Simulation summary

1. K$_{3}$MnAs$_{2}$ (Ibam): DFT-PBE volume 32.5 Å³ per atom
2. Cu$_{6}$AlGe (Pmm2): PBE+D3 density of electronic states g(E) within roughly 0.2 eV on either side of the Fermi level 0.268 states/eV per atom
3. Ga$_{2}$InAsSb$_{2}$ (I$\bar{4}$m2): RPBE volume 24.9 Å³ per atom
4. alpha-Si3N4 (P31c), -1% biaxial strain in the (0001) plane: PET-MAD-S 1.6 (machine-learned potential) volume 10.3 Å³ per atom; vs observed: unstrained Si3N4 (P31c): volume = 10.49 Å³/atom (diffraction)
5. ordered ZnS$_{0.625}$Se$_{0.375}$ (P3m1), (0001) in-plane biaxial strain of +1%: PET-MAD-S 1.6 (machine-learned potential) volume 21.0 Å³ per atom
6. antifluorite dirhodium phosphide, in the unit cell of Rh$_{2}$As: DFT-r2SCAN bulk elastic modulus 143 GPa
7. Ba$_{2}$SrTi$_{3}$O$_{9}$ (Pmm2), under uniaxial strain of -1% in the [010] direction: MACE-MPA-0 (machine-learned potential) (remark: without LO-TO splitting) top zone-centre optical mode 775 cm^-1
8. Pb$_{4}$SnSe$_{5}$ (I4/mmm): DFT (LDA) volume 27.8 Å³ per atom